DFT results

compound; symmetry; case; measured; functional; remark; result
rutile titanium dioxide; P42/mnm; -1.5% biaxial strain parallel to (110); unstrained TiO2 (rutile, P42/mnm): smallest direct gap = 3.2 eV; TPSS; -; calculated direct band gap 2.196 eV
In5Al2N7; C2; -0.8% biaxial strain parallel to (001); -; rev-vdW-DF2; doubtful; orientationally averaged effective hole mass (harmonic average) 0.244 m_e
PbGeSTe; R3m; -; -; PBEsol; -; orientationally averaged effective hole mass (harmonic average) 0.119 m_e
TlNbSn2; P63mc; -; -; PBE; -; "mass per unit volume 9.152 g cm⁻³; average nearest-neighbour interatomic distance 3.081 Å; lattice parameter a 3.228 Å; cell parameter along the c axis 21.51 Å; average first-shell bond length around the Sn site 3.152 Å"
MnFeNi; I4mm; +0.75% axial strain in the [001] direction; -; PBE; not the ground state; "DOS near EF (about ±0.2 eV) 1.377 states/eV per atom; mean Fermi velocity ⟨vF⟩ 2.261 10⁵ m/s; DOS spin polarization near EF 48.00 %; maximum site-projected spin moment 2.252 μ_B; ΔE vs. the undeformed cell 0.401 meV per atom; σ (uniaxial, tension positive) 1.639 GPa"
Sc4AlGaN6; C2/m; +2.4% biaxial strain parallel to (001); -; PBEsol; -; electron effective mass 0.35 m_e
PbAl2ZrO6; R32; -; -; PBEsol; -; calculated direct band gap 2.804 eV
CuZnSn2O6; R3; -; -; PBE; -; volume per atom 12 Å³ per atom
Sc3AlO6; R3; lattice parameters set to In3AlO6 values; -; PBEsol; -; "average nearest-neighbour interatomic distance 2.027 Å; average distance from the Sc site to its 6 nearest neighbors 2.168 Å"
Zr2SSe3; -; 2D form; -; HSE06@PBE; -; calculated bandgap energy 1.6 eV
BN (boron nitride); P-6m2; under 4 GPa pressure; BN (P-6m2) at ambient pressure: optical gap = 6.04 eV (deep-UV cryogenic micro-photoluminescence of the exciton); LDA; -; calculated bandgap energy 4.1 eV
CaNi2P2; I4/mmm; -; -; WC; -; calculated bandgap energy 0.0 eV
Sc3InAlN5; R3m; +3% biaxial strain parallel to (0001); -; r²SCAN; -; "orientationally averaged effective hole mass (harmonic average) 0.637 m_e; ΔE vs. the undeformed cell 29.11 meV per atom; average in-plane stress (tensile positive) 13.60 GPa"
LiPtF6; R-3; +0.75% biaxial strain in the (0001) plane; -; PBEsol; -; "DOS near EF (about ±0.2 eV) 0.966 states/eV per atom; ΔE vs. the undeformed cell -0.258 meV per atom; average in-plane stress (tensile positive) 0.218 GPa"
Na2CaH2Cl2; P4/mmm; -; -; PBE+D4; -; electron effective mass 0.61 m_e
wurtzite beryllium oxide; P63mc; -; volume = 6.90 Å³/atom (diffraction); LDA; -; volume per atom 7 Å³ per atom
Al2InN3; Immm; -; -; PET-MAD-S 1.6 (machine-learned potential); -; ΔHf -0.8 eV per atom
PbCdSSe; P63mc; -0.75% axial strain in the [0001] direction; -; PBE; -; "ΔE vs. the undeformed cell 0.360 meV per atom; σ (uniaxial, tension positive) -0.424 GPa"
alpha-cristobalite SiO2; P41212; -; SiO2 (P42/mnm): optical gap = 8.75 eV (single crystal, 290 K, optical absorption threshold); HSEsol; -; calculated direct band gap 7.362 eV
Co2PCl; P3m1; -; -; PET-OMat-S (machine-learned potential); -; incompressibility 81 GPa
IrSi (iridium monosilicide); Pm-3m; under 1.5 GPa pressure; -; PBE; -; "DOS near EF (about ±0.2 eV) 1.159 states/eV per atom; mean Fermi velocity ⟨vF⟩ 3.414 10⁵ m/s"
Mo4SSe6Te; Pm; -; -; SevenNet-l3i5+D3(BJ) (machine-learned potential); -; minimum optical phonon frequency ω_min at the Γ point (imaginary modes negative) 15.16 cm⁻¹
IrPdSi2; Pmn21; +3% biaxial strain in (001), no Poisson relaxation; -; PBEsol; -; calculated bandgap energy 0.0 eV
Ga5ScN6; P3m1; on the lattice of Ga5AlN6; -; r2SCAN0; -; calculated bandgap energy 4.4 eV
Ca3PCl3; Pm-3m; -; volume = 26.22 Å³/atom (diffraction); PBEsol; -; volume per atom 25 Å³ per atom
TaSiC2; P-4m2; -; -; PBE; -; "mass per unit volume 7.723 g cm⁻³; average nearest-neighbour interatomic distance 1.978 Å; lattice parameter a 3.231 Å; cell parameter along the c axis 4.799 Å; average distance from the Ta site to its 4 nearest neighbors 2.088 Å"
RuCoSi2; P21; -; -; PBEsol; -; net magnetic moment μ 0.2 Bohr magnetons per atom
CdI2-type hafnium diselenide; -; +3% [11-20]/[0001] shear strain; unstrained HfSe2 (P-3m1): band gap = 1.1 eV; HSE06; doubtful: the step to a band edge, which was taken from another method's bands, may not hold here; calculated bandgap energy 1.0 eV
ScY; R-3m; -; -; PBEsol; -; "DOS near EF (about ±0.2 eV) 1.719 states/eV per atom; mean Fermi velocity ⟨vF⟩ 2.655 10⁵ m/s"
HfO2 (hafnium oxide); P42/nmc; +2% biaxial strain parallel to (001); -; CHGNet 0.3.0 (machine-learned potential); -; "ΔE vs. the undeformed cell 14.65 meV per atom; average in-plane stress (tensile positive) 10.04 GPa"
TiMo7; P2/m; -; -; r²SCAN; -; volume per atom 16 Å³ per atom
AlB3N4; C2/m; -; -; PBE0@PBE; -; calculated direct band gap 4.793 eV